Simulation summary

- ScInAlN3 in P3m1, (11-20) surface, 4.7 Å slab: PBE WF 4.13 eV
- ordered NbAs0.5P0.5 in Imm2, (010) surface, 5.1 Å slab: LDA WF 4.65 eV
- NbSe2 in P6_3/mmc, two-dimensional structure, layer count 2: SCAN WF 5.69 eV; vs observed: NbSe2 (P63/mmc): work function = 5.9 eV
- ordered NiGe0.5Si0.5 in P2_1, (100) surface, 4.6 Å slab: LDA WF 4.69 eV
- LiNiCdIn in F-43m, (110) surface, 6.8 Å slab: PBE WF 4.00 eV
- Bi3Se4 in R-3m, two-dimensional structure, layer number N = 1: PBE+D4 WF 4.50 eV
- pyrite-type PtBi2, (001) surface, 6.8 Å slab: PBE WF 4.17 eV
- Cr2Se2Te in R3m, two-dimensional structure, layer count 3: TPSS (remark: doubtful) WF 5.38 eV
- Fe5Ni in Cmmm, (010) surface, 7.8 Å slab: AM05 WF 4.58 eV
- Mo3WSi8 in Immm, (010) surface, 3.9 Å film: rSCAN WF 4.58 eV
- NbMoSe4 in Cm, sheet, 1 layer: LDA WF 5.76 eV
- RbFe2As2 in I4/mmm, (101) surface, 7.2 Å film: PBE WF 3.72 eV
- CoSi2, (110) film, about 9 Å thick: vdW-DF-C09 WF 4.86 eV
- bcc Ta, (001) surface, 21.3 Å slab: PBE WF 3.83 eV; vs observed: work function = 4.15 eV (single crystal, (001) face)
- GaAlO3 in R3m, two-dimensional structure, layer count 2: LDA (remark: doubtful) WF 4.68 eV
- SrGaAl, (11-20)-oriented film, thickness ≈ 11 Å, Sn substituted for the outermost Al: PBEsol WF 3.75 eV
- Au, (111) surface, 12.0 Å slab: LDA WF 5.63 eV; vs observed: work function = 5.31 eV (fcc, (111) face)
- Li3InGa, (11-20)-oriented film, thickness ≈ 9 Å, Al substituted for the outermost In: PBE WF 3.73 eV
- In in Cmce, (001) surface, 7.6 Å slab: PBEsol WF 4.00 eV; vs observed: In (I4/mmm): work function = 4.1 eV (approximate)
- CdAl5 in P2/m, (001) surface, 21.6 Å slab: WC WF 4.04 eV
- SrO, (001)-oriented film, thickness ≈ 13 Å, Co substituted for the outermost Sr: PBEsol WF 5.61 eV
- ZnAuGe2 in Pmn2_1, (010) surface, 13.0 Å slab: LDA WF 4.55 eV
- MgO, (10-10) film, about 14 Å thick, with Cu for the outermost Mg: PBEsol WF 5.83 eV
- TaMoS4 in Pmmn, two-dimensional structure, layer number N = 1: PBE WF 5.92 eV
- β-Ag2Te in P2_1/c, (001) surface, 11.4 Å slab: PBEsol WF 4.17 eV
- ordered Hf0.5Zr0.5Se2, point defect V_Hf^{0} in a sheet, 24-atom supercell: PBEsol WF 5.82 eV
- BiSb3Se6, point defect Ti_Sb (site 1 of 3) in a sheet, substitution level 1/6: PBEsol (remark: doubtful) WF 4.61 eV
- ZrCuInBi in P4/nmm, (100) surface, 4.2 Å slab: PW91 WF 4.41 eV
- RuRhAl2 in P4/mmm, (110) surface, 4.2 Å slab: LDA WF 5.03 eV
- GdRuPdSi2 in I-4m2, (100) surface, 8.2 Å slab: PBE WF 4.02 eV
- PtS2 in Pnnm, (001) surface, 9.2 Å slab: PBEsol WF 5.03 eV
- TiPtSi2 in Pmn21, (100) surface, 7.1 Å film: PBEsol WF 4.46 eV